Computed values

* cubic Co₃NiFe₄ (Im3̄m, no. 229): DFT-PBEsol (remark: without LO-TO splitting) highest optical phonon frequency at Γ 313 cm⁻¹
* MnCo2Sn (Fm-3m), +3% uniaxial strain along [110]: DFT (r2SCAN) (remark: without LO-TO splitting) highest optical phonon frequency at Γ 255 cm⁻¹
* trigonal Mg₂Zn₂S₃Te (P3m1, no. 156), P = 2 GPa: DFT (r2SCAN) (remark: without LO-TO splitting) highest optical phonon frequency at Γ 418 cm⁻¹
* trigonal CsIrSe₂ (P3̄m1, no. 164): hybrid DFT (HSE06) (remark: without LO-TO splitting) highest optical phonon frequency at Γ 224 cm⁻¹
* monoclinic AgAsO₃ (C2/m, no. 12): DFT-PBEsol (remark: without LO-TO splitting) highest optical phonon frequency at Γ 709 cm⁻¹
* MgHg2ZnTe4 (P3m1), on the lattice of CdHg2ZnTe4: DFT (r2SCAN) (remark: without LO-TO splitting) highest optical phonon frequency at Γ 258 cm⁻¹
* orthorhombic Y₂ScInN₄ (Pmmm, no. 47): PET-MAD-S 1.6 (machine-learned potential) (remark: without LO-TO splitting) highest optical phonon frequency at Γ 598 cm⁻¹
* trigonal TaNbSi₂C₄ (P3m1, no. 156), (101̄0) plane strained biaxially by -3%: DFT (r2SCAN) (remark: without LO-TO splitting) highest optical phonon frequency at Γ 797 cm⁻¹
* cubic AuAgIn (F4̄3m, no. 216): DFT-PBEsol (remark: without LO-TO splitting) highest optical phonon frequency at Γ 141 cm⁻¹
* AgGaSTe (I212121): DFT (r2SCAN) (remark: without LO-TO splitting) highest optical phonon frequency at Γ 322 cm⁻¹
* MgCdPt2In2 (P-4m2), +2% biaxial strain in the (001) plane, other dimensions held: DFT (r2SCAN) (remark: without LO-TO splitting) highest optical phonon frequency at Γ 232 cm⁻¹
* monoclinic In₃AlP₃As (Cm, no. 8), cell parameters taken from In₃AlP₃Sb: DFT (r2SCAN) (remark: without LO-TO splitting) highest optical phonon frequency at Γ 380 cm⁻¹
* WCu2 (I4/mmm): DFT-PBEsol (remark: without LO-TO splitting) highest optical phonon frequency at Γ 241 cm⁻¹
* orthorhombic Mg₃Hf₃NiPd₅ (Cmm2, no. 35), P = 4 GPa: DFT (r2SCAN) (remark: without LO-TO splitting) highest optical phonon frequency at Γ 287 cm⁻¹
* orthorhombic HfZrBi₂S₂ (Imm2, no. 44): PET-MAD-S 1.6 (machine-learned potential) (remark: without LO-TO splitting) highest optical phonon frequency at Γ 286 cm⁻¹
* rhombohedral Sc₂SeTe₂ (R3̄m, no. 166): r²SCAN+rVV10 (remark: without LO-TO splitting) highest optical phonon frequency at Γ 271 cm⁻¹
* tetragonal AlW₂Mo₅ (I4/mmm, no. 139): PET-OMat-S (machine-learned potential) (remark: without LO-TO splitting) highest optical phonon frequency at Γ 317 cm⁻¹
* monoclinic Al₂In₂PAs₃ (C2/m, no. 12), (001) plane strained biaxially by +3.6%: DFT-PBEsol (remark: without LO-TO splitting) highest optical phonon frequency at Γ 252 cm⁻¹
* orthorhombic VGa (Cmcm, no. 63), +1.5% equibiaxial strain in (001), other strain components zero: CHGNet 0.3.0 (machine-learned potential) (remark: without LO-TO splitting) highest optical phonon frequency at Γ 231 cm⁻¹
* orthorhombic Ga₂Al₂PAs₃ (Fmm2, no. 42), +1.5% equibiaxial strain in (001), other strain components zero: r²SCAN+D4 (remark: without LO-TO splitting) highest optical phonon frequency at Γ 405 cm⁻¹
* orthorhombic La₂Pt₂Hg (Immm, no. 71): SevenNet-0 (machine-learned potential) (remark: doubtful: it relaxed to a cell whose proportions differ from the given one's by over 8%; without LO-TO splitting) highest optical phonon frequency at Γ 131 cm⁻¹
* rhombohedral ordered Sn₀.₄Ge₀.₆ (R3̄m, no. 166): DFT (r2SCAN) (remark: without LO-TO splitting) highest optical phonon frequency at Γ 267 cm⁻¹
* tetragonal LiBaScSb₂ (I4̄m2, no. 119): DFT-PBEsol (remark: without LO-TO splitting) highest optical phonon frequency at Γ 347 cm⁻¹
* cubic SnS₂ (Fd3̄m, no. 227): DFT (r2SCAN) (remark: without LO-TO splitting) highest optical phonon frequency at Γ 322 cm⁻¹ [measured: SnS2 (P-3m1): highest zone-centre phonon 339 cm⁻¹ (single crystal, room-temperature far-infrared reflectivity)]